DFT results

crystal & symmetry & system & functional & remark & result & experiment \\
\hline
trigonal Se & P3₂21 & (101̄0)-plane biaxial strain: -2.4% & PBE+D3(BJ) & doubtful & static dielectric constant 25.2 & unstrained Se (hexagonal, P3121): static permittivity = 8.5 (300 K) \\
TlKCl₂ & P3̄m1 & with the lattice vectors of KTlBr₂ & DFT (r2SCAN) & - & electron effective mass m* 0.50 mₑ & - \\
ordered AlP₀.₂₅Sb₀.₇₅ & Pmm2 & - & DFT (PBE) & doubtful & harmonic average of the effective mass of holes over crystal directions 0.334 mₑ & - \\
OsSbSe & P21/c & +0.8% biaxial strain in the (001) plane & DFT (PBEsol) & - & longest Se–neighbour distance in the first coordination sphere 2.751 Å; relative change in the (001) interplanar spacing -0.426 % & - \\
ordered Cd₀.₈Mg₀.₂Se & I4̄m2 & - & rSCAN & - & volume per atom 28.3 A^3/atom & - \\
Ge₂MoCrTe₆ & - & free-standing 2D crystal & DFT (PBE) & - & net magnetization 0.60 Bohr magnetons per atom & - \\
ordered Cd₀.₅Zn₀.₅S & P3m1 & (0001)-plane biaxial strain: +1% & HSE06@PBE & - & theoretical min. direct gap 2.435 eV & - \\
alpha-GaLiO₂ & - & uniaxial strain ∥ [112̄0]: -1.2% & DFT (PBEsol) & - & volume per atom 8.8 A^3/atom & unstrained GaLiO2 (Pna21): volume = 10.75 Å³/atom (diffraction) \\
ordered Ge₀.₂Si₀.₈C & I4̄m2 & - & PET-OMat-S+D3(BJ) (machine-learned potential) & - & volume per atom 10.6 A^3/atom & - \\
GeSiO4 & Cmmm & +3% shear strain between [010] and [100] & HSE06@PBE & - & theoretical bandgap energy 4.65 eV & - \\
BaHfMoO6 & F-43m & - & PET-MAD-S 1.6 (machine-learned potential) & - & Hill shear modulus 103.4 GPa; VRH Young's modulus 261.2 GPa; single-crystal elastic constant C11 390.1 GPa; single-crystal elastic constant C12 80.12 GPa; single-crystal elastic constant C44 78.44 GPa & - \\
ZrSi₄C₅ & P3m1 & - & DFT (PBEsol) & - & ΔHf -0.11 eV atom⁻¹ & - \\
GaAlAsSb & P3m1 & - & DFT (PBEsol) & without LO-TO splitting & highest-frequency Γ mode without LO–TO splitting 324 cm⁻¹ & - \\
GeSb2Se2Te2 & - & sheet & DFT (PBE) & doubtful & CBM depth below vacuum 4.06 eV & - \\
GaScO₃ & P6₃/mmc & uniaxial strain ∥ [0001]: +2% & MACE-MPA-0 (machine-learned potential) & - & strain energy 2.193 meV atom⁻¹; σ_uniaxial (tensile > 0) 3.088 GPa & - \\
Pb₂OTe & P4̄m2 & - & DFT (LDA) & - & frequency of the lowest Γ-point optical mode (negative values denote imaginary frequencies) -196.5 cm⁻¹ & - \\
Al₃CuNi₂ & P4mm & - & DFT (PBEsol) & - & volume per atom 12.4 A^3/atom & - \\
Zn2Ta2O7 & Fd-3m & - & HSE06@PBE & - & theoretical min. direct gap 3.468 eV & - \\
NbSTe & P6̄m2 & +2.4% shear, axes [11̄00] and [0001] & r2SCAN+D3(BJ) & - & mean NN distance 2.637 Å; shortest center-to-vertex distance in the Nb coordination polyhedron 2.500 Å; longest Nb–neighbour distance in the first coordination sphere 2.777 Å & - \\
ordered Sn₀.₇₅Si₀.₂₅O₂ & Cmmm & (100)-plane biaxial strain: +3% & PBE+D3(BJ) & - & strain energy 28.23 meV atom⁻¹; average in-plane normal stress (+ tensile, − compressive) 12.34 GPa & - \\
Cs₆O₂BrI & P4/mmm & - & DFT (PBE) & - & volumetric mass density 4.126 g/cc; mean NN distance 3.203 Å; unit-cell edge length a 5.930 Å; c-axis length 11.86 Å; average of the 2 shortest interatomic distances from the Cs site 2.965 Å & - \\
ordered In₀.₅Ga₀.₅Te & P3̄m1 & - & hybrid DFT (HSE06) & - & theoretical bandgap energy 0.65 eV & - \\
NiCoSi₄ & R3̄m & uniaxial strain ∥ [0001]: -1.5% & DFT (PBE) & - & electronic density of states near the Fermi level (within about 0.2 eV) 0.177 states/eV per atom & - \\
SnSrAu₂O₄ & P3̄m1 & +3.6% (101̄0) biaxial strain, out-of-plane dimension fixed & DFT (LDA) & - & average in-plane normal stress (+ tensile, − compressive) 8.183 GPa & - \\
beta-Si₃N₄ & - & initialized in the P63/m phase & HSEsol & - & theoretical bandgap energy 5.66 eV & Si3N4 (amorphous): band gap = 5.0 eV (298 K) \\
Pb2ZnF6 & I4/mmm & - & HSE06@PBE & - & theoretical min. direct gap 6.272 eV & - \\
VTi₃O₈ & Cm & - & DFT (PBE) & - & net magnetization 0.08 Bohr magnetons per atom & - \\
Al₂BiLaO₆ & Fm3̄m & with the lattice vectors of LaYAl₂O₆ & TPSS & - & theoretical bandgap energy 2.45 eV & - \\
ordered In₀.₂₅Al₀.₇₅N & P3m1 & under an applied pressure of 5 GPa & DFT (PBEsol) & - & harmonic average of the effective mass of holes over crystal directions 0.726 mₑ & - \\
Nb₂NiO₆ & P1̄ & - & PET-OMat-S (machine-learned potential) & - & Hill shear modulus 45.63 GPa; VRH Young's modulus 116.3 GPa; VRH Poisson's ratio 0.275; longitudinal sound velocity vl (polycrystalline) 5.520 km/s; transverse sound velocity vt of the polycrystalline aggregate 3.077 km/s; θD^el 433.4 K & - \\
AuPt & R3̄m & - & optB88-vdW & - & theoretical bandgap energy 0.00 eV & Au0.5Pt0.5 (alloy): band gap = 0 eV (metallic, no gap) \\
Bi₄Au & Ccce & - & PET-OMAD-S (machine-learned potential) & without LO-TO splitting & highest-frequency Γ mode without LO–TO splitting 93 cm⁻¹ & - \\